Computed values

Task: estimate the SevenNet-0+D3(BJ) (machine-learned potential) result for the α-quartz SiO₂(0001) surface (film thickness 11.0 Å).
Answer: surface energy σ 2.42 J m⁻²
As measured, SiO2 (quartz, P3121) has a mean surface energy of 0.78 J/m² (powder).

Task: estimate the GGA-PBEsol result for Pd4SiGe3 in Pm.
Answer: average DOS within approximately ±0.4 eV of the Fermi level 0.276 states/eV per atom and ΔE_mix vs. Pnma PdSi and Pnma PdGe 3.920 meV per atom

Q: What does MACE-MPA-0+D3(BJ) (machine-learned potential) give for the (110) surface of ZrSnS4 in Imma (5.1 Å film)?
A: The surface energy σ is 0.59 J m⁻².

Q: What does GGA-PBEsol give for the (100) surface of TiVSi2 in Immm (5.1 Å film)?
A: The average DOS within approximately ±0.2 eV of the Fermi level is 0.759 states/eV per atom.

Task: estimate the r2SCAN meta-GGA result for CsNaSe in F4̄3m.
Answer: volume 40.6 Å3/atom
When CsNaSe (P4/nmm) is measured, the volume is 33.56 Å³/atom (diffraction).

Q: What does GGA-PBEsol give for the Si₃GeSn₂(100) surface in Imm2 (H-terminated 6.2 Å slab)?
A: The E_vac − E_VBM is 4.59 eV.

Task: estimate the PET-OMAD-S (machine-learned potential) result for Nb2Cd3SbP3 in R3m.
Answer: incompressibility 92 GPa

Q: What does rev-vdW-DF2 give for a neutral H interstitial in hcp Re in P63/mmc (48-atom cell, from the pure elements) (remark: doubtful: it includes the strain energy of another functional's geometry)?
A: The E_form is 0.17 eV.

Task: estimate the GGA-PBE result for AlInGa4P3As3 in P1 (remark: doubtful: it includes the strain energy of another functional's geometry).
Answer: formation energy from the elements -0.35 eV per atom

Task: estimate the PBE+D4 result for a sheet of BiSb3Se2Te4 in Cm (1 layer) (remark: doubtful: it includes the strain energy of another functional's geometry).
Answer: formation energy from the elements -0.14 eV per atom

Task: estimate the rev-vdW-DF2 result for a 2D sheet of Cr₂F₃Cl₃ in R3 (1 monolayer).
Answer: nearest-neighbor distance averaged over all atoms 2.102 Å, thickness between the outermost atoms 2.359 Å and lattice constant a 5.603 Å

Q: What does MACE-MPA-0 (machine-learned potential) give for a neutral missing barium atom (VBa) in double perovskite Ba₂MgReO₆ (30-atom supercell, elemental reference states)?
A: The E_form is 4.06 eV.

Task: estimate the WC result for 3C-SiC.
Answer: incompressibility 217 GPa
Measurements on it find a bulk modulus of 211 GPa (β (3C), 298 K, from elastic constants).

Task: estimate the r2SCAN meta-GGA result for the RbFeS₂(001) surface in C2/c (film thickness 4.8 Å) (remark: doubtful: it includes the strain energy of another functional's geometry).
Answer: surface energy σ 0.44 J m⁻²

Task: estimate the GGA-PBE result for Au2Cu2InSn in I4mm (remark: doubtful: it includes the strain energy of another functional's geometry).
Answer: formation energy from the elements -0.07 eV per atom

Q: What does PET-OMat-S (machine-learned potential) give for Fe2CoNiB2 in Fmm2?
A: The softest optical mode frequency at q = 0 (negative if unstable) is 117.0 1/cm.

Task: estimate the WC result for the CoCuSi₂(010) surface in Pmc2₁ (film thickness 17.0 Å).
Answer: average DOS within approximately ±0.2 eV of the Fermi level 0.425 states/eV per atom

Task: estimate the SevenNet-l3i5 (machine-learned potential) result for ordered K₀.₅Rb₀.₅TaO₃ in C2/m.
Answer: volume 16.8 Å3/atom

Task: estimate the GGA-PBE result for a neutral missing germanium atom (VGe) (next to 2 Ge and 2 Si) in Ge₂Si₇C in Cm (calculated in a cell of 30 atoms).
Answer: average DOS within approximately ±0.4 eV of the Fermi level 0.092 states/eV per atom

Task: estimate the PET-OMat-S (machine-learned potential) result for ordered Ta₀.₇₅Nb₀.₂₅P in C2.
Answer: formation energy from the elements -0.94 eV per atom

Task: estimate the BLYP result for a neutral germanium antisite on the silicon site (GeSi) (site 1 of 2) in ordered MgSn₀.₂₅Ge₀.₂₅Si₀.₅N₂ in P1 (calculated in a cell of 32 atoms).
Answer: theoretical largest eigenvalue gap in the neighborhood of the Fermi level 2.950 eV and theoretical energy gap between occupied and unoccupied states 2.950 eV

Q: What does r2SCAN meta-GGA give for a neutral missing germanium atom (VGe) (next to 4 Ge) in ordered Ge₀.₄Si₀.₆ in C2/m (calculated in a cell of 30 atoms)?
A: The theoretical energy gap between occupied and unoccupied states is 0.000 eV.

Task: estimate the r2SCAN meta-GGA result for the Te(100) surface in Cmmm (film thickness 6.8 Å) (remark: doubtful).
Answer: average DOS within approximately ±0.2 eV of the Fermi level 0.320 states/eV per atom

Q: What does r2SCAN meta-GGA give for the (10-10) surface of VMoN2 in P63/mmc (7.3 Å film)?
A: The WF is 4.60 eV.